Computed values

La3SbO3 (C2/m), at 300 K | r²SCAN | median group velocity of heat-carrying phonons along the direction of lowest thermal conductivity: 1.5 km/s | median relaxation time of heat-carrying phonons along the lowest-κ direction: 12 ps
orthorhombic La₃PtO₇ (Cmcm, no. 63) | HSE | electronic contribution to the dielectric constant: 6.01 | optical index n: 2.45 | Δn: 0.181 | below-gap reflectance: 0.177 | αel: 23.9 Å³ per formula unit
tetragonal AgInSnSe₄ (I4̄, no. 82), absolute temperature 600 K | r2SCAN+rVV10 | phonon thermal conductivity: 0.91 W/(m·K) | lattice thermal conductivity without isotope scattering: 0.91 W/(m·K) | κph with boundary scattering for 100 nm grains: 0.68 W/(m·K) | lattice thermal diffusivity (D_lat): 0.62 mm²/s | volumetric heat capacity at constant volume: 1.47 MJ/(m³ K) | heat-capacity-weighted anharmonic linewidth (% of frequency): 5.1
orthorhombic sodium tetrachlorocobaltate(II) (Na₂CoCl₄) (Pnma, no. 62) | HSE | electronic contribution to the dielectric constant: 2.47 | optical index n: 1.57 | Δn: 0.034 | below-gap reflectance: 0.050 | αel: 13.8 Å³ per formula unit; vs experiment: refractive index 1.58 (at 589 nm, greatest principal value)
orthorhombic osmium diboride (Pmmn, no. 59) | r2SCAN+SOC (remark: The undoped crystal's own electrons and holes change the coefficient by 10 μV/K or more up to 10²¹ per cm³ at 300 K, up to 10²¹ at 600 K and up to 10²¹ at 900 K, and the second set's often at heavier doping and lower temperature too. Those values, of which some even have their sign reversed, hang on the overlap, and on giving electrons and holes the same relaxation time. r2SCAN can close a real gap. HSE06 gives these bands no gap) | relaxation-time-normalized electrical conductivity of the undoped crystal at 300 K: 400 ×10¹⁸ per Ω m s | relaxation-time-normalized electrical conductivity of the undoped crystal at 600 K: 400 ×10¹⁸ per Ω m s | relaxation-time-normalized electrical conductivity of the undoped crystal at 900 K: 400 ×10¹⁸ per Ω m s
CsTiCl3 (C2/m) | r2SCAN+U+rVV10 (remark: without LO-TO splitting) | highest Γ-point phonon frequency: 312 cm-1
L12 Pt₃Pb | HSE06+SOC | intrinsic S at 300 K: 29 uV/K | intrinsic S at 600 K: 26 uV/K | intrinsic S at 900 K: 15 uV/K
orthorhombic In₂SnO₅ (Pnma, no. 62) | r²SCAN | root-mean-square displacement of In along one axis at 0 K: 0.035 angstrom | root-mean-square displacement of Sn along one axis at 0 K: 0.030 angstrom | root-mean-square displacement of O along one axis at 0 K: 0.058 angstrom
monoclinic Y₂Ag₂Se₃S (Cm, no. 8) | r²SCAN (remark: signs depend on the cell's orientation) | piezoelectric modulus e31: 0.37 C/m2 | piezoelectric modulus e32: -0.41 C/m2 | piezoelectric modulus e33: -0.04 C/m2 | piezoelectric modulus e35: -0.01 C/m2
AgCuFe2O4 (P-6m2), at 600 K | r2SCAN+U | phonon thermal conductivity: 8.1 W/(m·K) | lattice thermal conductivity without isotope scattering: 8.1 W/(m·K) | κph with boundary scattering for 100 nm grains: 5.8 W/(m·K) | lattice thermal diffusivity (D_lat): 2.5 mm²/s | volumetric heat capacity at constant volume: 3.26 MJ/(m³ K) | heat-capacity-weighted anharmonic linewidth (% of frequency): 4.6
κ-Ga2O3 (Pna21) | r²SCAN | refractive index for light polarized along the a axis: 1.985 | refractive index for light polarized along the b axis: 1.968 | refractive index for light polarized along the c axis: 1.959; vs experiment: Ga2O3 (Pna21): refractive index 1.94 (film, 185 nm, at 633 nm, spectroscopic ellipsometry)
BaSF (C2/m), at 300 K | r²SCAN | force from third-order IFCs as % of that from second-order IFCs at classical thermal displacements: 23 | 4ph percentage of the scattering rate of heat-carrying modes: 8 | percentage of κ_lat carried by phonon coherences: 4
tetragonal Ta₃Co₅B₂ (P4/mbm, no. 127) | r²SCAN | root-mean-square displacement of Ta along one axis at 0 K: 0.027 angstrom | root-mean-square displacement of Co along one axis at 0 K: 0.038 angstrom | root-mean-square displacement of B along one axis at 0 K: 0.058 angstrom
tetragonal ScGeNbO₆ (P4₂nm, no. 102) | r²SCAN | highest linear electro-optical (Pockels) coefficient: 6.18 pm/V | max. electro-optic FOM (n³r): 74.4 pm/V | largest electro-optic n³r normalised to the permittivity along the field: 3.17 pm/V
monoclinic InCrCl₆ (C2, no. 5), absolute temperature 600 K | r2SCAN+U+rVV10 | phonon frequency below which 50% of the heat is carried: 39 cm-1 | phonon frequency below which 90% of the heat is carried: 86 cm-1
Ag2ZnGeSe4 (I-4), electrons | HSE06+SOC | Seebeck coefficient at 600 K and a carrier concentration of 1e+18 cm⁻³: -321 uV/K | Seebeck coefficient at 600 K and a carrier concentration of 1e+19 cm⁻³: -145 uV/K | Seebeck coefficient at 600 K and a carrier concentration of 1e+20 cm⁻³: -47 uV/K